Calculated properties

We ran HSE06 on Y2Te3 [Fddd, no. 70] and found that its volume per atom is 35 Å3/atom.
We ran r2SCAN on In_Sn× in SnIn2SrO6 [R3, no. 146] (40-atom cell) and found that its avg. 1NN radial relaxation around the defect (+ outward, − inward) is 0.078 Å and its maximum host-atom displacement is 0.110 Å.
We ran r2SCAN on a neutral Ge vacancy (site 5 of 6) in Ge11Si [P-4m2] (48-atom cell) and found that its avg. 1NN radial relaxation around the defect (+ outward, − inward) is -0.270 Å and its maximum host-atom displacement is 0.289 Å.
When Gd_Sc in wolframite-type NbScO4 [P2/c, no. 13] (1 in 4) is calculated with r2SCAN, the calculated max. energy gap near E_F is 3.984 eV and the calculated electronic gap between occupied and empty levels is 3.984 eV. In experiments on NbScO4 (P2/c), the optical gap is 4.8 eV (from a fit with excitons, not a Tauc plot, at room temperature, by diffuse reflectance, on a powder).
When ordered Al0.5Ga0.5PS3Se [P1, no. 1] is calculated with r2SCAN, the mixing energy relative to AlPS3Se and GaPS3Se in the P1 structure is 0.075 meV atom⁻¹.
We ran r2SCAN on a (110)-oriented surface of RuTa8 [I4/mmm, no. 139] (13.8 Å film) and found that its surface energy per unit area is 2.7 J/m².
When MAX-phase GaTi2N is calculated with HSE06, the calculated band gap E_g is 0.0 eV.
We ran PET-OMAD-S (machine-learned potential) on a (110)-oriented surface of La3Ba [P4/mmm, no. 123] (13.1 Å film) and found that its surface energy per unit area is 0.4 J/m².
When a (11-20)-oriented surface of FeLa [R-3m, no. 166] (5.9 Å film) is calculated with PBEsol, the ⟨d_NN⟩ is 2.451 Å, the slab thickness between the outermost nuclei is 4.135 Å and the min. internuclear distance is 2.142 Å.
When a film, in (001) orientation, of Ni4Pt5 (about 8 Å thick ({210} on the underlying cubic axes), with Ir for the outermost Ni) is calculated with PBEsol+DMFT, the largest local d moment surviving at long times in the paramagnet is 0.352 Bohr magnetons, the largest instantaneous d-electron local moment is 1.053 Bohr magnetons and the ratio of the quasiparticle effective mass to the band mass is 1.305.
When Pd3PtP [C2/m, no. 12] is calculated with SG4, the density of states within about 0.4 eV of the Fermi energy is 0.497 states/eV per atom.
We ran PBEsol on a (100)-oriented surface of Cu5CsSe3 [Pmma, no. 51] (5.0 Å film) and found that its surface energy per unit area is 0.5 J/m².
When ordered Sc0.5In1.5ZnN [Amm2, no. 38] is calculated with PBEsol, the ΔE_f is -0.2 eV per atom.
We ran SevenNet-0 (machine-learned potential) on a (010)-oriented surface of MoWTa3 [C2/m, no. 12] (9.1 Å film) and found that its surface energy per unit area is 2.6 J/m².
When Al2RhTa [P4/mmm, no. 123] is calculated with PBEsol (remark: without LO-TO splitting), the highest-frequency Γ mode without LO–TO splitting is 381 1/cm.
We ran PBEsol+SOC on Va_Al× (6-fold site) in Al2O3 [P6_3/mmc, no. 194] (40-atom cell) and found that its total spin moment per cell is 2.996 Bohr magnetons, its largest on-site spin moment is 0.382 Bohr magnetons and its max. abs. orbital moment on a single atom is 0.004 Bohr magnetons.